Computed values

* (110) As1 Pd1 Ru1 surface [F-43m, #216], 8.1-Å-thick slab: r2SCAN meta-GGA DOS within ~0.2 eV of EF 0.574 states/eV per atom
* potassium dititanate [C2/m, #12], substitutional N on the O site (NO) (next to 1 Ti), 1 in every 20 substituted: r2SCAN meta-GGA net spin magnetic moment per cell 1 μB, highest spin magnetic moment among all atomic sites 0.640 μB
* Ti3Pt [Pm-3n], Lu substituting for Pt, 1 in 8: r2SCAN+SOC substitutional energy 4.5 eV
* Mo1 W1 [Amm2, #38], neutral Mo vacancy (VMo) (site 1 of 3), 36-atom supercell, Mo-rich conditions: PET-OMAD-S (machine-learned potential) E_f 3.3 eV
* trigonal silver fulminate (AgNCO) [R-3, #148], substitutional Sb on the C site (SbC), 1 in every 6 substituted: r2SCAN meta-GGA (remark: doubtful) change in cell volume per atom 2.538 %
* Bi1 Pd3 [Pmma, #51], substitutional P on the Bi site (PBi) (site 2 of 2), 1 in every 8 substituted: rMS-RPBEl DOS within ~0.4 eV of EF 0.545 states/eV per atom
* Hf1 K2 O6 Te1 [Fm-3m, #225], neutral Hf vacancy (VHf), 40 atoms per supercell: r2SCAN meta-GGA average outward displacement of the defect's nearest neighbors 0.074 Å, maximum change in position of a host atom 0.131 Å
* As1 Ca1 Mn2 N1 [Cmcm, #63], neutral B interstitial (B_i), 30-atom supercell, referenced to the pure elements: r2SCAN+rVV10 (remark: doubtful: it includes the strain energy of another functional's geometry) E_f 2.5 eV
* SnGe7 [P-4m2], neutral Sn-on-Ge antisite (site 1 of 4), 32-atom cell: HSE06 hybrid DFT computed widest DOS gap near the Fermi level EF 0.381 eV, computed HOMO-LUMO energy gap ΔEHL 0.381 eV; vs measured: SnGe7 (alloy, Fd-3m): band gap 0.44 eV (film, 295 K, micro-photoluminescence peak of the direct band-edge emission)
* (001) Co8 Mn1 surface [I4/mmm, #139], 6.9-Å-thick slab: vdW-DF2 computed E_gap 0.0 eV
* Al6 Y1 [P4/nbm, #125], substitutional Sr on the Y site (SrY), 1 in every 4 substituted: r2SCAN meta-GGA DOS within ~0.4 eV of EF 0.275 states/eV per atom
* barium carbide [C2/c, #15]: optB88-vdW computed widest DOS gap near the Fermi level EF 2.048 eV, computed HOMO-LUMO energy gap ΔEHL 2.048 eV
* strontium dialuminate [C2/c, #15], substitutional Te on the Al site (TeAl) (site 1 of 2), 1 in every 8 substituted: r2SCAN+D3(BJ)-ATM net spin magnetic moment per cell 1 μB
* Ag1 In1 Ti1 Zn1 [P4mm, #99], substitutional Sn on the In site (SnIn), 1 in every 8 substituted: mBEEF (remark: doubtful: it includes the strain energy of another functional's geometry) substitutional energy 0.1 eV
* Ir2 Sn1 Ti2 [P4/mbm, #127], neutral Sn vacancy (VSn), 30 atoms per supercell: PBEsol+DMFT largest persistent d-electron local moment in the paramagnet 0.099 μB, max. d-shell μ_inst 1.569 μB
* Mg1 S5 Se3 Zn7 [P3m1, #156], neutral Se vacancy (VSe) (site 2 of 3), 48 atoms per supercell: r2SCAN meta-GGA average outward displacement of the defect's nearest neighbors -0.378 Å, maximum change in position of a host atom 0.430 Å